Simulation summary

| Crystal | Space group | System | Functional | Remark | Result | experimental value |
|---|---|---|---|---|---|---|
| FeB-type YPt | Pnma | on the r2SCAN structure | RPA | - | enthalpy of formation -1.3 eV atom⁻¹ | formation enthalpy -208 kJ/mol (powder, direct synthesis calorimetry at 1473 K) |
| CdO | Fm-3m | - | PBEsol | the same as its TO mode, since it is a metal in this method | zone-center LO phonon frequency 253 1/cm | zone-centre LO phonon 527 cm⁻¹ (cubic) |
| cubic Mn3Si (trimanganese silicide) | Fm-3m | - | revTPSS | - | enthalpy of formation -0.4 eV atom⁻¹ | formation enthalpy -103 kJ/mol, or -0.268 eV/atom (298 K) |
| eulytine-type BGO | - | - | r2SCAN+D3 | - | enthalpy of formation -1.6 eV atom⁻¹ | - |
| alpha-Sr3(PO4)2 | R-3m | - | PBEsol, at 300 K with vibrations, on the crystal relaxed again in that | - | volume 13 Å³/atom | volume 12.76 Å³/atom (300 K, diffraction) |
| rocksalt potassium bromide | - | - | SCAN | - | cell parameter a 6.566 Å | a = 6.598 Å (fcc, 298 K) |
| rutile magnesium fluoride | - | - | r2SCAN | without LO-TO splitting | ω_max(Γ) 517 1/cm | highest zone-centre phonon 515 cm⁻¹ (polarized Raman scattering at room temperature) |
| Sm2Mn3Sb4S12 | C2/m | - | vdW-DF3-opt2 | 4f levels left out | calculated band gap Eg 0.7 eV | optical gap 1.5 eV |
| rhombohedral O12P3RbTi2 | R-3c | - | AM05 | - | shear modulus of a randomly oriented polycrystal 59.0 GPa; Young's modulus (isotropic average) 152 GPa; Poisson's ratio (polycrystalline average) 0.288; elastic stiffness constant C11 170 GPa; elastic stiffness constant C12 68.4 GPa; elastic stiffness constant C13 100 GPa | - |
| hexagonal Laves phase Fe2Sc | P63/mmc | - | revPBE+D3 | - | magnetic moment per atom 0.8 μB per atom | net moment 0.773 μB/atom (at 4 K, from magnetisation isotherms, on a powder) |
| zinc-blende HgSe | F-43m | - | revPBE+D3 | - | enthalpy of formation -0.1 eV atom⁻¹ | formation enthalpy -59.5 kJ/mol (298 K) |
| cubic LaP12Ru4 | Im-3 | - | vdW-DF2 | - | enthalpy of formation -0.5 eV atom⁻¹ | - |